First-principles data

With r²SCAN+rVV10, we obtain for CSe2 [Cmce] (at 4 GPa) a calculated smallest direct gap of 1.466 eV. With r²SCAN+D3(BJ), we obtain for C6H12O2 [P-1] a calculated smallest direct gap of 5.840 eV. With HSE06+D3, we obtain for C3H5AuIN [No. 11] a calculated smallest direct gap of 4.344 eV. Calculations on Sr5CaO6 [C2/m] (-3% biaxial strain in the (010) plane, other dimensions held) with HSE yield a calculated smallest direct gap of 4.825 eV, an energy relative to the unstrained cell of 24.16 meV/atom and a mean in-plane stress, positive in tension of -8.049 GPa. Calculations on α-HgS with GW (G0W0 from r²SCAN) yield a calculated smallest direct gap of 2.825 eV. In the lab, it shows a band gap of 2.0 eV. Calculations on cinnabar-type HgSe [No. 154] (at p = 2 GPa) with GW (G0W0 from PBE) yield a calculated smallest direct gap of 1.177 eV. Experimentally, HgSe (F-43m) at ambient pressure has a band gap of 0.0 eV (zero-gap material). With HSE, we obtain for La1 Nb1 O4 [No. 141] a calculated smallest direct gap of 5.927 eV, a shear modulus (Hill average) of 34.95 GPa, a Young's modulus (Hill average) of 95.32 GPa, an elastic constant C11 of 200.8 GPa, an elastic constant C12 of 49.54 GPa and an elastic constant C13 of 77.42 GPa. Experimentally, La1 Nb1 O4 (C2/c) has an optical gap of 4.35 eV (from a fit that allows for excitons, at an unstated temperature, by diffuse reflectance, on a powder). With r²SCAN, we obtain for C6H6N4O2 [No. 2] (under biaxial strain of +1.5% in the (001) plane) a calculated smallest direct gap of 2.814 eV.